Simulation summary

Formula & Symmetry & Case & Method & Remark & Result & experiment \\
\hline
Sr4N2Te & R-3m & - & HSE & - & computed band gap 0.0 eV & - \\
TcO(SO₄)·H₂O & C2 & - & r²SCAN & - & density 3.30 g/cm³; cohesive energy 4.44 eV/atom & - \\
C₂CaO₄ & P4₂/mnm & - & HSE & - & computed least direct gap 5.42 eV & - \\
ordered Ba₂Hg₀.₅Zn₀.₅P₂ & Cm & - & r2SCAN+rVV10 & - & net moment 0.0 μB per atom & - \\
CuF₆Ni & R-3 & - & r²SCAN & - & largest atomic moment 1.04 μB; magnetisation 0.13 T; size of the spin polarisation at Fermi level 100 % & - \\
O₅Tl₄W & P2₁ & - & HSE & - & computed least direct gap 2.97 eV & - \\
LaCo4B & Cmmm & no spin & r²SCAN & - & volume 12 Å³ per atom & - \\
Cs2NaTaTe4 & C2 & - & G0W0 with the Bethe-Salpeter equation (from r2SCAN) & estimated for the indirect exciton, with the direct one at 2.07 eV & computed optical gap by G0W0 and the Bethe-Salpeter equation 2.01 eV & - \\
O₁₂Ru₂Sr₃Tc₂ & P-4 & - & r²SCAN & - & energy of formation -2.0 eV per atom & - \\
LiLuMo₂O₈ & I-4 & - & r2SCANh & - & volume 12 Å³ per atom & - \\
BrMoS & F-43m & - & G0W0 from r2SCAN (with r2SCAN's spin-orbit coupling added) & - & computed least direct gap by G0W0 with spin-orbit coupling 1.69 eV; computed excess of the least direct gap over the band gap by G0W0 with spin-orbit coupling 0.01 eV & - \\
Cl₆LiTi₂ & P-1 & - & r2SCAN+U+rVV10 & - & computed least direct gap 0.70 eV & - \\
LaO₈Rb₃V₂ & P-3m1 & - & r²SCAN & - & density 3.99 g/cm³; energy above competing phases 34 meV/atom; cohesive energy 5.50 eV/atom & - \\
As₂CoU & P4/nmm & - & GGA-PBE & - & largest atomic moment 1.47 μB; magnetisation 0.00 T; size of the spin polarisation at Fermi level 0.0 %; lead of parallel spins over the best other order -27 meV per magnetic atom & saturation moment per atom = 0.45 μB \\
Co₂O₄Si & I-42d & - & r2SCAN+U & - & density 4.32 g/cm³; energy above competing phases 9 meV/atom & Co2O4Si (olivine, Pnma): density = 4.719 g/cm³ (from X-ray cell) \\
CuHg₂O₄Tl & I4/m & - & rev-vdW-DF2 & - & energy of formation -0.4 eV per atom & - \\
Li5AuO4 & C2/m & - & r²SCAN & - & energy of formation -1.7 eV per atom & - \\
MgNaSe₃Y & R3m & - & r2SCAN+rVV10 & - & energy of formation -1.8 eV per atom & - \\
Cs2BaTe2 & Cmc21 & - & GGA-PBE & - & energy of formation -1.3 eV per atom & - \\
Co₂S₂Sr & I4/mmm & - & r²SCAN & - & volume 17 Å³ per atom & - \\
Na2PdCl4 & P4/ncc & - & r²SCAN & - & energy of formation -1.5 eV per atom & - \\
CuGeHf & I4/mmm & - & r²SCAN & - & energy of formation -0.5 eV per atom & - \\
CuLaSe₄Si & I-4 & - & r2SCAN+rVV10 & - & density 5.31 g/cm³; cohesive energy 4.52 eV/atom & - \\
grimaldiite (CrHO₂) & R-3m & - & r2SCAN+U & - & density 4.15 g/cm³; energy above competing phases 15 meV/atom & CrHO2 (bracewellite, Pnma): density = 4.286 g/cm³ (calculated from X-ray cell) \\
CsBaBr3 & R3c & - & r2SCAN+rVV10 & - & net moment 0.0 μB per atom & - \\
Cr₄Fe₉Mg₃O₂₄ & P1 & - & r²SCAN & - & density 4.69 g/cm³; energy above competing phases 65 meV/atom; cohesive energy 5.23 eV/atom & - \\
CsF₃Sn & R3m & - & r²SCAN & - & net moment 0.0 μB per atom & - \\
Ac₂MgO₆Zr & C2/m & - & r²SCAN & - & energy to give off O2 11.80 eV per molecule; mass that the first step gives off as O2 8.2 % & - \\
Na₂O₄SrTi & I-42m & - & r²SCAN & - & energy of formation -2.7 eV per atom & - \\
H₁₁Mg₂Sc₆ & R3m & no spin & r²SCAN & - & density 2.61 g/cm³; cohesive energy 3.43 eV/atom; states at Fermi level 0.28 per eV per atom & - \\
BaCu₂S₄Sn & P3₁21 & - & HSE & - & computed band gap 1.8 eV & band gap = 1.96 eV (powder, 295 K, diffuse reflectance) \\
CoMnPRu & P4/nmm & - & r²SCAN & - & net moment 1.2 μB per atom & - \\